Calculated properties

crystal; symmetry; case; method; result; measured
CdBeO₂; I-42d; -; hybrid DFT (HSE06); computed bandgap energy 2.9 eV; -
Cu; Fm-3m; -; DFT (PBEsol); "elastic modulus C44 91.71 GPa; Poisson's ratio (Voigt–Reuss–Hill average) 0.341; isotropic aggregate VP 5.111 km s⁻¹; transverse sound velocity vt of the polycrystalline aggregate 2.511 km s⁻¹; θD from elastic constants 373.5 K"; C44 = 75.6 GPa (cubic, single crystal), Poisson's ratio = 0.343 (rolled), longitudinal speed of sound = 4560 m/s, transverse speed of sound = 2.27 km/s (approximate), Debye temperature = 310 K (fcc, approximate, temperature dependent)
KFr₂AsH₂F₄; I4/mmm; -; PET-MAD-S 1.6 (machine-learned potential); V/N 21 Å^3/atom; -
Be₂KBO₃F₂; R32; under biaxial strain of -2.25% in the (10-10) plane, other dimensions fixed; hybrid DFT (HSE06); computed bandgap energy 8.3 eV; unstrained Be2KBO3F2 (R32): optical gap = 8.43 eV (UV absorption edge)
Cu₂BeSiSe₄; I-42m; -; DFT (r2SCAN); E_form -0.5 eV atom⁻¹; -
B₄PAsSb₂; Pmm2; external pressure of 6 GPa; hybrid DFT (HSE06); "maximum distance from P to its first-shell neighbors 2.019 Å; dilatation ΔV/V -4.145 %"; -
CdSnSe2; P4/mmm; -; DFT (PBEsol); V/N 24 Å^3/atom; -
Ga₄N₃As; P3m1; under biaxial strain of +3% in the (10-10) plane, other dimensions fixed; hybrid DFT (HSE06); near-Fermi-level density of states (DOS, window half-width ≈ 0.2 eV) 0.079 states/eV per atom; -